Simulation summary

| compound | symmetry | case | theory | remark | result | experiment |
|---|---|---|---|---|---|---|
| elemental selenium (Se) | #51 | - | DFT-PBEsol | - | lattice parameter a 7.902 angstrom; lattice constant b 2.775 angstrom; unit-cell edge length c 3.981 angstrom; D<sub>calc</sub> 6.008 g/cm3; mean nearest-neighbour distance 2.664 angstrom; minimum first-shell coordination distance d<sub>min</sub> of Se 2.664 angstrom | Se (metallic, P3121): density = 4.79 g/cm³ (298 K) |
| Cu2ZnSiS4 | Pmn21 | -1.2% biaxial strain in the (001) plane | DFT-PBEsol | - | lattice parameter a 7.197 angstrom; lattice constant b 6.296 angstrom; unit-cell edge length c 6.137 angstrom; D<sub>calc</sub> 4.166 g/cm3; mean nearest-neighbour distance 2.190 angstrom; minimum first-shell coordination distance d<sub>min</sub> of S 2.137 angstrom | Cu2ZnSiS4 (Pmn21): a = 7.437, b = 6.4, c = 6.139 Å (296 K, diffraction, on the paper's own axes); unstrained Cu2ZnSiS4 (orthorhombic wurtz-stannite, Pmn21): density = 3.94 g/cm³ (observed) |
| ScInGaAlO6 | R3 | +1.5% biaxial strain in the (0001) plane | DFT-PBEsol | - | lattice parameter a 5.246 angstrom; unit-cell edge length c 13.58 angstrom; D<sub>calc</sub> 5.426 g/cm3; mean nearest-neighbour distance 1.979 angstrom; minimum first-shell coordination distance d<sub>min</sub> of In 2.097 angstrom; d<sub>max</sub> from In to its first coordination shell 2.308 angstrom | - |
| RuIr<sub>2</sub>NbO<sub>8</sub> | #44 | - | DFT-PBEsol | - | lattice parameter a 6.451 angstrom; lattice constant b 6.567 angstrom; unit-cell edge length c 6.158 angstrom; D<sub>calc</sub> 8.993 g/cm3; mean nearest-neighbour distance 1.971 angstrom | - |
| FeCoB<sub>2</sub> | #31 | - | DFT-PBE | - | lattice parameter a 2.991 angstrom; lattice constant b 5.314 angstrom; unit-cell edge length c 3.960 angstrom; D<sub>calc</sub> 7.196 g/cm3; mean nearest-neighbour distance 1.960 angstrom; minimum first-shell coordination distance d<sub>min</sub> of Co 2.093 angstrom | - |
| Y<sub>2</sub>Ru<sub>2</sub>GeSi | #31 | - | DFT-PBE | - | lattice parameter a 4.365 angstrom; lattice constant b 7.032 angstrom; unit-cell edge length c 7.210 angstrom; D<sub>calc</sub> 7.213 g/cm3; mean nearest-neighbour distance 2.642 angstrom | - |
| InGaSSe | #6 | - | PBE+D3(BJ) | - | lattice parameter a 6.610 angstrom; lattice constant b 3.819 angstrom; unit-cell edge length c 16.04 angstrom; D<sub>calc</sub> 4.847 g/cm3; mean nearest-neighbour distance 2.486 angstrom; β angle of the conventional unit cell 90.04 deg | - |
| Y<sub>2</sub>PBrCl<sub>2</sub> | #47 | - | DFT-PBEsol | - | lattice parameter a 5.387 angstrom; lattice constant b 5.474 angstrom; unit-cell edge length c 5.474 angstrom; D<sub>calc</sub> 3.699 g/cm3; mean nearest-neighbour distance 2.708 angstrom | - |
| BaSrZr<sub>2</sub>O<sub>6</sub> | #160 | +2.25% equibiaxial strain in (0001) | DFT-PBEsol | - | lattice parameter a 6.010 angstrom; unit-cell edge length c 14.18 angstrom; D<sub>calc</sub> 5.653 g/cm3; mean nearest-neighbour distance 2.232 angstrom; minimum first-shell coordination distance d<sub>min</sub> of Zr 2.082 angstrom; d<sub>max</sub> from Zr to its first coordination shell 2.118 angstrom | - |
| MgCu2 | Fd-3m | at 5 GPa | DFT-PBEsol | - | lattice parameter a 6.842 angstrom; D<sub>calc</sub> 6.278 g/cm3; mean nearest-neighbour distance 2.558 angstrom; minimum first-shell coordination distance d<sub>min</sub> of Cu 2.419 angstrom; d<sub>max</sub> from Cu to its first coordination shell 2.419 angstrom; volumetric strain -4.227 % | MgCu2 (C15 MgCu2 type, Fd-3m) at ambient pressure: a = 7.027 Å; MgCu2 (Fd-3m) at ambient pressure: density = 5.76 g/cm³ (single crystal, 298 K) |
| nickel monosilicide (NiSi) | #59 | -3% [001] uniaxial strain | DFT (r2SCAN) | - | lattice parameter a 3.047 angstrom; lattice constant b 3.255 angstrom; unit-cell edge length c 4.524 angstrom; D<sub>calc</sub> 6.425 g/cm3; mean nearest-neighbour distance 2.256 angstrom; minimum first-shell coordination distance d<sub>min</sub> of Si 2.256 angstrom | NiSi (Pmmn): a = 3.027 Å (powder XRD, on the paper's own axes); unstrained NiSi (B31 (MnP type), Pnma): density = 5.86 g/cm³ |
| Sr<sub>2</sub>GeMnO<sub>6</sub> | #164 | under 3 GPa | DFT-PBEsol | not the ground state | lattice parameter a 5.376 angstrom; unit-cell edge length c 4.791 angstrom; D<sub>calc</sub> 5.521 g/cm3; mean nearest-neighbour distance 2.051 angstrom; minimum first-shell coordination distance d<sub>min</sub> of Mn 1.890 angstrom; d<sub>max</sub> from Mn to its first coordination shell 1.890 angstrom | - |
| YInAlN<sub>3</sub> | #107 | - | DFT-PBEsol | - | lattice parameter a 3.297 angstrom; unit-cell edge length c 13.30 angstrom; D<sub>calc</sub> 6.266 g/cm3; mean nearest-neighbour distance 2.090 angstrom; minimum first-shell coordination distance d<sub>min</sub> of In 2.124 angstrom; d<sub>max</sub> from In to its first coordination shell 2.459 angstrom | - |
| NbVN<sub>2</sub> | #123 | - | DFT-PBE | - | lattice parameter a 3.048 angstrom; unit-cell edge length c 4.283 angstrom; D<sub>calc</sub> 7.171 g/cm3; mean nearest-neighbour distance 2.142 angstrom | - |
| TiGeO<sub>4</sub> | #65 | +1% equibiaxial strain in (100) | DFT-PBE | - | lattice parameter a 6.452 angstrom; lattice constant b 6.570 angstrom; unit-cell edge length c 2.949 angstrom; D<sub>calc</sub> 4.901 g/cm3; mean nearest-neighbour distance 1.941 angstrom; minimum first-shell coordination distance d<sub>min</sub> of Ti 1.950 angstrom | - |
| SiGeO4 | F-43m | - | DFT (r2SCAN) | doubtful: two programs disagree under PBEsol | lattice parameter a 7.663 angstrom | - |